Simulation summary

We ran PBEsol on the (11-20) surface of Mg4AlSb [R-3m] (9.4 Å film) and found that its WF is 3.66 eV.
When the (100) surface of CoCu [C2/m] (4.0 Å film) is calculated with PBEsol, the WF is 4.90 eV.
We ran PBE on the ordered W$_{0.5}$Mo$_{0.5}$C (100) surface [No. 44] (slab thickness = 8.8 Å) and found that its WF is 4.46 eV.
When a (101) film of BaZn$_{2}$As$_{2}$ (around 12 Å in thickness, indices relative to the ordered structure's axes, outermost As exchanged for Bi) is calculated with r2SCAN, the WF is 3.69 eV.
When the W$_{4}$Mo$_{3}$ (001) surface [No. 139] (slab thickness = 11.0 Å) is calculated with r2SCAN, the WF is 4.08 eV.
When the YAuGe (11$\bar{2}$0) surface [No. 186] (slab thickness = 6.7 Å) is calculated with SCAN, the WF is 4.30 eV.
We ran LDA on the ordered W$_{0.5}$Mo$_{0.5}$N (11$\bar{2}$0) surface [No. 156] (slab thickness = 5.8 Å) and found that its WF is 4.43 eV.
When a sheet of ordered W$_{0.5}$Mo$_{0.5}$Te$_{2}$ is calculated with r2SCAN, the WF is 4.53 eV.
We ran PBEsol on a (111) film of Zr$_{3}$Al (thickness ~8 Å, Cd replacing the outermost Al atoms) and found that its WF is 4.11 eV.
When the (001) surface of BaNi2As2 [C2/m] (4.0 Å film) is calculated with PBE, the WF is 4.30 eV.
When the W$_{2}$Mo (001) surface [No. 139] (slab thickness = 4.7 Å) is calculated with r2SCAN, the WF is 4.06 eV.
When the (100) surface of FeCl2 [P42/mnm] (14.8 Å film) is calculated with PBE (remark: not the ground state), the WF is 5.75 eV.
We ran PBE+D3 on the SrAl$_{4}$ (100) surface [No. 139] (slab thickness = 8.8 Å) and found that its WF is 3.73 eV. When SrAl4 (body-centred tetragonal, I4/mmm) is measured, the work function is 3.05 eV (film, (001) face, UPS secondary electron cutoff).
When a (111) film of NiSi$_{2}$ (around 9 Å in thickness) is calculated with BLYP, the WF is 4.17 eV.
When the trigonal Te (0001) surface (slab thickness = 9.9 Å) is calculated with r2SCAN, the WF is 4.73 eV. In experiments on Te (hexagonal, P3121), the work function is 4.95 eV.
When the PtNi$_{2}$ (001) surface [No. 10] (slab thickness = 12.5 Å) is calculated with vdW-DF-cx, the WF is 5.38 eV.